Computed values

Na8Si7O18 (space group R-3m) by hybrid DFT (HSE06) -> calculated electronic band gap 6.50 eV
Tb5AsS5 (space group C2/m) by DFT (r2SCAN) (remark: 4f levels left out) -> calculated electronic band gap 0.00 eV
PdSeS (space group P212121) by G0W0 with spin-orbit coupling -> calculated electronic band gap 1.04 eV; vs expt.: PdSeS (alloy, Pbca): band gap = 0.65 eV
ordered Mg0.5Zn0.5SiP2 (space group I-4) by LAK -> calculated electronic band gap 2.05 eV
KCaSiO3(OH) (space group P21) by hybrid DFT (HSE06) -> calculated electronic band gap 6.19 eV
Zr5AgBi3 (space group P63/mcm) by DFT (r2SCAN) -> calculated electronic band gap 0.00 eV
RbAuTl4 intermetallic (space group Pmma) by hybrid DFT (HSE06) -> calculated electronic band gap 0.00 eV
CsH2PO2 (space group Pnma) by hybrid DFT (HSE06) -> calculated electronic band gap 6.75 eV
CuGa3As2Se2 (space group P-4m2) by hybrid DFT (HSE06) -> calculated electronic band gap 1.04 eV
CuAsTe (space group Pbcn) by hybrid DFT (HSE06) -> calculated electronic band gap 0.00 eV
ordered Sr0.5Ca0.5O2 (space group C2/m) by DFT (r2SCAN) -> calculated electronic band gap 2.62 eV
Si2Se (space group Cmcm) by DD-r2SCANH with spin-orbit coupling -> calculated electronic band gap 0.71 eV